Simulation summary

| Compound | Space group | System | Functional | Remark | Result | experiment |
|---|---|---|---|---|---|---|
| Au2Ag3 | R-3m | - | DFT-LDA | doubtful: it includes the strain energy of another functional's geometry | formation enthalpy 0.0 eV atom⁻¹ | - |
| HfPd2In | P4/mmm | - | r²SCAN | without LO-TO splitting | highest optical phonon frequency at Γ 163 cm⁻¹ | - |
| Ba6MoWO12 | R-3 | (10-10) plane strained biaxially by -2% | HSE | - | calculated minimum direct energy gap 4.038 eV; direction-averaged in-plane stress σip (positive for tension) -2.535 GPa | - |
| Hf6AlGaP | P-6 | - | r²SCAN | - | cell volume per atom 19 A^3/atom | - |
| Zr4Ir4Si3Ge | Pm | -4.5% axial strain along [100] at fixed cross-section | HSE | - | electronic DOS in a window of about ±0.4 eV centered on the Fermi energy 0.420 states/eV per atom; energy relative to the unstrained structure 38.61 meV per atom; axial stress under uniaxial loading (tensile positive) -17.75 GPa | - |
| RuPtNi4Si6 | Pmm2 | - | r²SCAN | - | electronic DOS in a window of about ±0.4 eV centered on the Fermi energy 0.229 states/eV per atom; shear modulus (VRH average) 88.35 GPa; E_VRH 230.6 GPa; Poisson's ratio (Hill) 0.305; speed of sound (longitudinal, polycrystalline) 6.301 km s⁻¹; transverse acoustic velocity vT in polycrystalline form 3.338 km s⁻¹ | - |
| LiH3O2 | C2/m | (001) biaxial strain, ε∥ = +1.5%, ε⊥ = 0 | r2SCAN-L | - | electron effective mass m* 0.57 m₀ | - |
| Mg3MnO4 | Pmmm | - | rigid-ion Morse (force field) | - | bulk modulus B0 156 GPa | - |
| Fe6O | P-31m | - | r²SCAN | - | density 7.204 g cm⁻³; mean nearest-neighbour (NN) spacing 1.989 Å; cell length a 4.574 Å; unit-cell edge length c 4.466 Å; mean distance between the Fe site and its first-shell neighbors 1.989 Å | - |
| WNiCu | Cmmm | - | DFT-LDA | - | electronic DOS in a window of about ±0.2 eV centered on the Fermi energy 0.880 states/eV per atom | - |
| L12 VCo3 | - | (001) plane strained biaxially by +1.6% | TM | - | cell volume per atom 11 A^3/atom | unstrained VCo3 (P6/mmm): volume = 11.21 Å³/atom (diffraction) |
| In4NAs3 | Pmm2 | (001) plane strained biaxially by -0.75% | r²SCAN | - | longest In–neighbour distance in the first coordination sphere 2.605 Å; perpendicular strain ε⊥ along the (001) normal 0.900 % | - |
| BaAuZn | Cmcm | - | r²SCAN | - | cell volume per atom 28 A^3/atom | - |
| Nb2SiC | P6_3/mmc | (0001) plane strained biaxially by +1% | GGA-PBEsol | - | calculated bandgap 0.0 eV | - |
| Ge2S3Se | Cm | - | HLE17 | doubtful | directionally averaged hole effective mass (harmonic mean) 2.384 m₀ | - |
| Fe4Pd3Ni | I4/mmm | (001) plane strained biaxially by +1.6% | vdW-DF-cx | - | electronic DOS in a window of about ±0.2 eV centered on the Fermi energy 0.688 states/eV per atom; near-EF spin polarization -63.12 %; maximum local spin moment 2.815 μ_B | - |
| ZrTaRu2 | P4/mmm | - | HSE | - | cell volume per atom 16 A^3/atom | - |
| SrPd2AsP3 | Imm2 | +1.6% biaxial strain in the (010) plane, other dimensions held | mBEEF | - | electronic DOS in a window of about ±0.2 eV centered on the Fermi energy 0.216 states/eV per atom; energy relative to the unstrained structure 6.446 meV per atom; direction-averaged in-plane stress σip (positive for tension) 3.205 GPa | - |
| W2MoSe4Te2 | P3m1 | (0001) plane strained biaxially by +0.75% | TASK | doubtful | directionally averaged hole effective mass (harmonic mean) 1.012 m₀ | - |
| CaAuAs | P-6m2 | - | MS-PBEl | - | calculated bandgap 0.0 eV | - |
| TiNbCo2Cu | Ama2 | - | HSE | - | electronic DOS in a window of about ±0.4 eV centered on the Fermi energy 0.526 states/eV per atom | - |
| Sr2HfPt4Ga3 | P-4m2 | - | GGA-PBEsol | - | electronic DOS in a window of about ±0.2 eV centered on the Fermi energy 0.540 states/eV per atom | - |
| CrO | P4_2/mmc | (001) plane strained biaxially by -2.4% | HSE | - | magnetic moment 0.0 μB per atom | - |
| CdNi3O4 | Pm-3n | - | CHGNet 0.3.0 (machine-learned potential) | - | wavenumber of the lowest-lying optical phonon at the Brillouin zone centre (negative if imaginary) -128.5 cm⁻¹ | - |